{"formula": "HP3-silicon(IV) sulfide", "xc": "PBEsol on HSE06 bands + spin-orbit coupling", "direction-averaged μe at room temperature [cm²/(V s)]": 131.3, "basal-plane electron mobility at room temperature [cm²/(V s)]": 119.5, "300 K electron mobility along the crystallographic c-axis [cm²/(V s)]": 154.8, "hole mobility at room temperature averaged over x, y and z [cm²/(V s)]": 23.08, "basal-plane hole mobility at room temperature [cm²/(V s)]": 23.26, "c-axis μp at room temperature [cm²/(V s)]": 22.71}
{"formula": "hcp elemental cadmium", "case": "at 3 GPa", "xc": "DFT-r2SCAN", "resistivity–mean free path product in the basal plane [10⁻¹⁶ Ω m²]": 12.44, "ρλ along the c-axis [10⁻¹⁶ Ω m²]": 11.51}
{"formula": "MgSrTe₂", "sg": "R3̄m", "case": "on the lattice of CaMgTe2", "xc": "r2SCAN0", "calculated lowest direct band-gap energy E_dir [eV]": 4.230}
{"formula": "27R-carborundum", "case": "+3% uniaxial strain along [1-100]", "xc": "DFT-HSE06", "remark": "without LO-TO splitting", "maximum zone-center phonon frequency (no LO-TO splitting) [cm⁻¹]": 968, "lab value": "unstrained SiC (3C (zinc blende), F-43m): highest zone-centre phonon 797.5 cm⁻¹ (292 K, FTIR reflectance)"}
{"formula": "AlAsSZn", "sg": "R3m", "xc": "MACE-MPA-0 (machine-learned potential)", "incompressibility [GPa]": 72}
{"formula": "Al2Ga3Sb2As3", "sg": "Cm", "xc": "PET-OMAD-S (machine-learned potential)", "incompressibility [GPa]": 58}
{"formula": "TiSi2C3", "sg": "P3m1", "case": "at 10 GPa", "xc": "GW (G₀W₀@PBE)", "calculated lowest direct band-gap energy E_dir [eV]": 1.847}
{"formula": "Ag₂BiGaS₄", "sg": "I4̄", "case": "on the lattice of Ag2BiGaSe4", "xc": "DFT-HSE06", "calculated lowest direct band-gap energy E_dir [eV]": 2.619}
{"formula": "Ge₂LaMgZn₂", "sg": "P3̄m1", "xc": "SevenNet-l3i5 (machine-learned potential)", "ΔEf [eV per atom]": -0.42}
{"formula": "AlGa₃N₃P", "sg": "R3m", "case": "+2% biaxial strain in the (0001) plane, other dimensions held", "xc": "WC", "calculated bandgap [eV]": 0.30}
{"formula": "Mo₃Ru", "sg": "P4/mmm", "xc": "DFT (LDA)", "calculated bandgap [eV]": 0.00, "lab value": "Mo3Ru (A15, Pm-3n): band gap 0 eV (a metal, no gap)"}
{"formula": "AuPbPr", "sg": "P6₃mc", "xc": "DFT-PBEsol", "ΔEf [eV per atom]": -0.61}
{"formula": "F₆K₂MgZn", "sg": "Fm3̄m", "case": "on the lattice of MgZnTl2F6", "xc": "LAK", "calculated bandgap [eV]": 6.25}
{"formula": "ordered HgS₀.₅Se₀.₅", "sg": "I4̄2d", "xc": "DFT-PBEsol", "Voigt–Reuss–Hill shear modulus [GPa]": 15.02, "Young's modulus (Voigt–Reuss–Hill average) [GPa]": 41.35, "elastic constant C11 [GPa]": 66.33, "elastic constant C12 [GPa]": 50.36, "elastic constant C13 [GPa]": 50.48, "elastic constant C33 [GPa]": 66.10}
{"formula": "IrMo₃Zr₂", "sg": "R3̄m", "xc": "mBEEF", "volume per atom [A^3/atom]": 17.4}
{"formula": "molybdenum(III) fluoride", "sg": "R3̄c", "xc": "PBE0", "remark": "not the ground state; without LO-TO splitting", "maximum zone-center phonon frequency (no LO-TO splitting) [cm⁻¹]": 627}
{"formula": "AlPt₂SrTi", "sg": "I4̄m2", "xc": "DFT-PBEsol", "resistivity–mean free path product in the basal plane [10⁻¹⁶ Ω m²]": 12.32, "ρλ along the c-axis [10⁻¹⁶ Ω m²]": 26.95, "isotropic Poisson ratio (VRH)": 0.375, "polycrystalline longitudinal elastic wave velocity vl [km s⁻¹]": 4.009, "transverse elastic wave velocity in the polycrystal [km s⁻¹]": 1.791, "Debye temperature ΘD from the average sound velocity [K]": 222.4}
{"formula": "Mo₃N₆WZr₂", "sg": "P312", "xc": "DFT-r2SCAN", "mass density [g/cm^3]": 9.564, "mean distance to the closest neighbouring atom [Å]": 2.198, "a [Å]": 5.057, "unit-cell edge length c [Å]": 5.787, "mean distance d_avg of the 6 nearest atoms from the W site [Å]": 2.177}
{"formula": "AlGaIn₃N₅", "sg": "R3m", "xc": "DFT (LDA)", "remark": "doubtful: it includes the strain energy of another functional's geometry", "ΔEf [eV per atom]": -0.68}
{"formula": "SnGeSTe", "sg": "R3m", "xc": "MACE-MPA-0 (machine-learned potential)", "remark": "without LO-TO splitting", "maximum zone-center phonon frequency (no LO-TO splitting) [cm⁻¹]": 199}
{"formula": "S₄VW", "sg": "Amm2", "xc": "vdW-DF-cx", "N(E) within ~0.2 eV of EF [states/eV per atom]": 0.437, "spin polarization near EF [%]": -20.39, "largest single-site spin moment (m_max) [Bohr magnetons]": 0.410}
{"formula": "CaIO₆RbSr", "sg": "R3", "case": "at 5 GPa", "xc": "DFT-r2SCAN", "remark": "without LO-TO splitting", "maximum zone-center phonon frequency (no LO-TO splitting) [cm⁻¹]": 754}
{"formula": "Cu2CdSiTe2S2", "sg": "Fmm2", "xc": "DFT-HSE06", "maximum phonon frequency at Γ (simulation cell) [cm⁻¹]": 458.3, "enthalpy of mixing ΔH_mix from the I4̄2m end members Cu₂CdSiS₄ and Cu₂CdSiTe₄ [meV/atom]": 54.16}
{"formula": "BeHg2Zn2Se5", "sg": "I-4m2", "case": "-2.4% uniaxial strain along [100]", "xc": "DFT-HSE06", "minimum optical phonon frequency ω_min at the Γ point (imaginary modes negative) [cm⁻¹]": 25.79}